Calculated properties

Mo8BS16Br3 [R3] by HSE06 -> calculated bandgap energy 1.62 eV
Sr4Bi3I [Im-3m] by r2SCAN+rVV10 -> rigidity modulus 8.4 GPa, modulus of elasticity in tension 23.4 GPa
hexagonal yttrium orthoaluminate [P63/mmc, hexagonal] by r2SCAN -> formation enthalpy -3.52 eV/atom; vs experiment: YAlO3 (perovskite, Pnma): formation enthalpy = -1813.4 kJ/mol (298 K)
triclinic W4Sr3BaO4N8 [P1, triclinic] by r2SCANh -> calculated band-gap energy (incl. SOC) 1.88 eV, ρ 8.13 g/cm³, ΔE vs. competing phases 12 meV atom⁻¹
rhombohedral Al3Sb4 [R3m, rhombohedral] by r2SCAN+rVV10 -> bulk modulus B_0 55 GPa
Sr2SnO4 [Pbam] by HSE06 -> calculated bandgap energy 4.13 eV; vs experiment: Sr2SnO4 (Cmce): optical gap = 4.6 eV (roughly, at an unstated temperature, by optical absorption)
trigonal PtNiS2Cl2 [P-3m1, trigonal] by r2SCAN+rVV10 (remark: the magnetic order is undecided) -> total magnetic moment per atom 0.33 μ_B/atom
4H polytype of indium antimonide by r2SCAN+rVV10 -> lattice thermal conductivity along the a axis at 300 K from the Boltzmann transport equation with r2SCAN 11.38 W m⁻¹ K⁻¹, lattice contribution to the thermal conductivity along b at 300 K (Boltzmann transport, r2SCAN meta-GGA) 11.38 W m⁻¹ K⁻¹, phonon thermal conductivity along the c axis at 300 K from r2SCAN Boltzmann transport calculations 11.35 W m⁻¹ K⁻¹, phonon mean free path at 50% cumulative lattice thermal conductivity at 300 K (BTE, r2SCAN) 236.2 nm, isotope-pure κ_ph at T = 300 K, averaged over directions (BTE, r2SCAN) 11.43 W m⁻¹ K⁻¹, 4ph share of heat-carrying phonon scattering at T = 300 K in vdW-corrected r2SCAN 23 %; vs experiment: InSb (F-43m): thermal conductivity = 16 W/(m K) (300 K, lattice part); InSb (zincblende, F-43m): thermal conductivity = 18 W/(m K) (298 K)
beta1-trinickel silicide by r2SCAN, quasi-harmonic to first order -> average linear CTE at 300 K (r2SCAN) 11.1 ppm/K, mean linear CTE (300–1000 K, r2SCAN) 12.1 ppm/K, average Grüneisen parameter at 300 K (r2SCAN) 2.17, α_V B_T (300 K, r²SCAN) 7.80 MPa/K; vs experiment: linear thermal expansion coefficient = 9 10⁻⁶/K (300 K)
rhombohedral GaZnLaSrSbAsO2 [R3m, rhombohedral] by r2SCAN+rVV10 -> calculated E_g^dir 0.33 eV
y-yttrium disilicate by r2SCAN -> total magnetic moment per atom 0.00 μ_B/atom
tetragonal Ga2Ru2LaB [P4/mmm, tetragonal] by PBEsol -> average volume per atom 16.1 Å³ per atom